[r2SCAN+rVV10] NbMoS₄ (P2/m) (remark: doubtful: it includes the strain energy of another functional's geometry): formation energy per atom = -0.99 eV atom⁻¹
[GFN1-xTB (tight binding)] Sn₂Si₃CGe₄ (R3m): C44 = 16.30 GPa, Voigt-Reuss-Hill Poisson ratio ν_VRH = 0.363, Vickers hardness predicted by an empirical model = 3.755 GPa, isotropic aggregate VP = 4.935 km/s, shear sound speed (polycrystalline) = 2.291 km/s, Debye temperature (elastic) = 274.7 K
[LDA] Mn₃Pt (P6₃/mmc), under uniaxial strain of +1.5% in the [11̄00] direction: unit-cell parameter a = 5.167 Å, c = 3.952 Å, D_calc = 13.21 g cm⁻³, nearest-neighbor distance averaged over all atoms = 2.382 Å, minimum first-shell distance around Mn = 2.324 Å, first-shell Mn bond distance (max.) = 2.839 Å
[PET-OMAD-S (machine-learned potential)] Mg₄ZrSnSi₂N₈ (P1) (remark: without LO-TO splitting): top zone-centre optical mode = 857 cm⁻¹
[PBE] SrMg₂N₂ (P3̄m1), (0001)-plane biaxial strain: -3.6%: mean atomic volume = 13.9 Å³ per atom
[SevenNet-l3i5 (machine-learned potential)] Cd₂MgSSe₂ (I4̄m2): min. optical phonon freq. at Γ (imag. as negative) = 51.02 cm⁻¹
[PBEsol] CrMo₃N₄ (P6₃mc), at p = 5 GPa: density of states within about 0.4 eV of the Fermi energy = 0.464 states/eV per atom
[MACE-MPA-0+D3(BJ) (machine-learned potential)] YIn₂AlN₄ (I4/mmm), at p = 4 GPa: mean atomic volume = 12.0 Å³ per atom
[PBE] KFe₂S₆ (Fd3̄m), at p = 2 GPa (remark: not the ground state): mean atomic volume = 19.8 Å³ per atom
[SevenNet-l3i5 (machine-learned potential)] InAlS3 (P63/mmc), +1% uniaxial strain along [11-20]: strain energy = 0.341 meV per atom, uniaxial stress (+ tensile, − compressive) = 0.510 GPa
[PBEsol] TiTa₂V₅C₄ (P3m1), (0001)-plane biaxial strain: -4.5%: mean atomic volume = 10.9 Å³ per atom
[r2SCAN] GaN, (0001)-plane biaxial strain: +0.5%: calculated band gap = 2.26 eV [observed: unstrained GaN (wurtzite, P63mc): band gap = 3.39 eV (298 K)]
[HSE03] BiTaC₂ (P6₃mc): calculated lowest direct bandgap = 1.854 eV
[CHGNet 0.3.0 (machine-learned potential)] V₃GeS₄O (P6̄m2) (remark: without LO-TO splitting): top zone-centre optical mode = 930 cm⁻¹
[revPBE+D3(BJ)] AgLi₆BiO₆ (R3̄m) (remark: doubtful: it includes the strain energy of another functional's geometry): formation energy per atom = -1.52 eV atom⁻¹
[PBEsol] ordered InSe₀.₅S₀.₅ (Pmn2₁): min. optical phonon freq. at Γ (imag. as negative) = 37.01 cm⁻¹, average ε∞ = 12.19, directionally averaged long-wavelength refractive index = 3.491
[PBEsol] NaInO2 (R-3m), -2% uniaxial strain along [11-20]: strain energy = 3.215 meV per atom, uniaxial stress (+ tensile, − compressive) = -3.997 GPa
[PET-MAD-S 1.6+D3(BJ) (machine-learned potential)] YGa₂N₃ (P3̄m1): mean atomic volume = 10.9 Å³ per atom
[PBE] ordered Sc₀.₅Ga₀.₅N (R3m), constrained to the InGaN₂ lattice: nearest-neighbor distance averaged over all atoms = 2.044 Å, average nearest-neighbor distance at the 4-coordinate Sc site = 2.113 Å
[PBE] Rb₂AgCrF₆ (Fm3̄m): Hill shear modulus = 14.96 GPa, E_Hill = 40.45 GPa, C11 = 67.28 GPa, C12 = 34.74 GPa, C44 = 14.14 GPa, largest on-site spin moment = 2.818 Bohr magnetons
[PBEsol] Co3Fe (Pm-3m) (remark: doubtful): density of states within about 0.2 eV of the Fermi energy = 1.116 states/eV per atom, near-EF spin polarization = -53.71 %
[AM05] TiPtAl₂ (Fm3̄m): magnetic moment = 0.50 Bohr magnetons per atom
[PBEsol] ScNbSn₄ (I422), (110)-plane biaxial strain: +1.5%: calculated band gap = 0.00 eV
[PBEsol] ZnInGaTe₄ (C2), (001)-plane biaxial strain: -3%: CBM effective mass = 0.29 m0
[MACE-MPA-0 (machine-learned potential)] AuInSn₂ (P6̄m2): formation energy per atom = -0.06 eV atom⁻¹
[LDA] BiSbTe₂ (P3m1): mean atomic volume = 32.1 Å³ per atom
[PET-OMAD-S (machine-learned potential)] Cu6InAuS4 (R-3): mean atomic volume = 15.5 Å³ per atom
[rigid-ion Morse (force field)] Mg₄GeSiO₈ (P3m1): Hill shear modulus = 49.34 GPa, E_Hill = 128.7 GPa, C11 = 145.8 GPa, C12 = 80.87 GPa, C13 = 64.84 GPa, C33 = 311.9 GPa
[r2SCAN] AuAgPb₃ (C2), under uniaxial strain of -1.5% in the [001] direction: mean atomic volume = 26.3 Å³ per atom
[LDA] Cu₄OCl₂ (I4/mmm), at p = 3 GPa: calculated band gap = 0.00 eV
[PBEsol] MnIrCoNi₅ (Pmmm): magnetic moment = 1.02 Bohr magnetons per atom
[MACE-MPA-0+D3(BJ) (machine-learned potential)] zinc blende ZnO: mean atomic volume = 12.2 Å³ per atom [observed: ZnO (P63mc): volume = 11.80 Å³/atom (diffraction)]